Calculated properties

r²SCAN run on La7Ge3 (space group P63mc) finished: V/N = 32 Å³/atom
r²SCAN run on orthorhombic Ir2MgY2 (space group No. 71) finished: V/N = 21 Å³/atom
r²SCANh run on monoclinic InHg2CuSe4 (space group No. 8) finished: V/N = 27 Å³/atom
r²SCAN run on chalcopyrite InCuS2 finished: V/N = 21 Å³/atom; vs lab value: volume 21.04 Å³/atom (diffraction)
r²SCAN run on tetragonal MgRb2Cl4 (space group No. 139) finished: V/N = 29 Å³/atom
r²SCAN run on Y5BeS4 (space group I4/m) finished: V/N = 21 Å³/atom
r²SCAN run on cubic Ni21Ca2B6 (space group No. 225) finished: V/N = 10 Å³/atom
r²SCAN run on hexagonal Ga2Rh3Sr (space group No. 191) finished: V/N = 18 Å³/atom
r²SCAN run on tetragonal In3ZnBa (space group No. 107) finished: V/N = 27 Å³/atom
r²SCAN run on orthorhombic Ta2SrO6 (space group No. 55) finished: V/N = 13 Å³/atom; vs lab value: Ta2SrO6 (Pnma): volume 13.12 Å³/atom (diffraction)
r²SCAN0 run on rhombohedral NbPt7Pd8F48 (space group No. 148) finished: V/N = 13 Å³/atom
r²SCAN+D4 run on trigonal Bi2S (space group No. 164) finished: V/N = 30 Å³/atom
r²SCAN run on monoclinic Sc4Se2S3 (space group No. 12) finished: V/N = 20 Å³/atom
r²SCAN+D4 run on rhombohedral PtIr (space group No. 166) finished: V/N = 15 Å³/atom
r²SCAN run on cubic Ir4Sc11 (space group No. 225) finished: V/N = 20 Å³/atom; vs lab value: volume 19.83 Å³/atom (diffraction)
r²SCAN+rVV10 run on Cd2ZnSe3 (space group Imm2) finished: V/N = 26 Å³/atom